First-principles data

According to r²SCAN, Y2PtO5 in Immm has an E$_{f}$ of -2.44 eV/atom.

According to r²SCAN, hexagonal Sc$_{2}$Sn in #189 has a largest local moment of 0.63 μB, a magnetic polarization J of 0.32 T, a spin polarization ratio at the Fermi energy (absolute value) of 72 % and a min(E$_{non}$-FM) − E$_{FM}$ of 33 meV per magnetic atom.

According to r2SCAN+rVV10, trigonal Sb$_{2}$SiTe$_{5}$ in #147 has an E$_{f}$ of -0.10 eV/atom.

At the HSE level, trigonal silver fulminate (AgCNO) shows a calculated VBM–CBM gap of 4.32 eV.

At the r2SCAN+rVV10 level, trigonal Bi$_{2}$SbTe$_{5}$ in #164 shows a density ρ of 7.15 g/cm^3, an E$_{compound}$ − E$_{competing}$ phases of 5 meV atom⁻¹ and a cohesive energy per atom of 2.76 eV/atom.

According to r²SCAN, hexagonal CoGe$_{2}$Mn$_{2}$ in #187 has an E$_{f}$ of -0.17 eV/atom.

According to r²SCAN, cubic BeRbSb in #198 has an E$_{f}$ of -0.16 eV/atom.

According to r²SCAN, rhombohedral B$_{8}$Ni in #166 has a density ρ of 3.89 g/cm^3, an E$_{compound}$ − E$_{competing}$ phases of 218 meV atom⁻¹, a cohesive energy per atom of 5.86 eV/atom and a N(E$_{F}$) of 0.07 per eV per atom.

According to r2SCAN+U, 2H-cuprous ferrite in #194 has a V/N of 11.4 Å^3/atom. Experiment gives CuFeO2 (P63/mmc) a volume of 11.42 Å³/atom (diffraction).

At the r²SCAN level, a (110)-oriented surface of cubic CoFe$_{2}$Pd in #225 shows an E$_{surf}$ of 1.82 J m-2.

At the r²SCAN level, monoclinic Ag$_{3}$ScTe$_{5}$Zr in #12 shows an E$_{f}$ of -0.72 eV/atom.

According to r2SCAN+rVV10, BiAl3O6 in P-31m has a V/N of 11.5 Å^3/atom.

According to r2SCAN+DMFT at 600 K with a fixed double counting, paramagnetic, Cr3S4-type tricobalt tetraselenide (double counting: fixed, bands: r2scan, kelvin: 600) has a DMFT bandgap E$_{g}$ in the PM phase of 0.0 eV, a largest persistent on-site moment along one axis in the paramagnetic DMFT solution of 0.88 μB and a highest DMFT-calculated instantaneous local moment along the quantization axis of 1.54 μB.

At the r2SCAN+rVV10 level, RhBO3 in R-3c shows a V/N of 8.9 Å^3/atom.

According to HSE, monoclinic Cs$_{6}$MgS$_{12}$Sc$_{4}$Ti in #10 has a density ρ of 3.90 g/cm^3 and an E$_{compound}$ − E$_{competing}$ phases of 83 meV atom⁻¹.

According to r²SCAN, Y2PtAs2 in Ibam has a magnetization M of 0.00 Bohr magnetons per atom.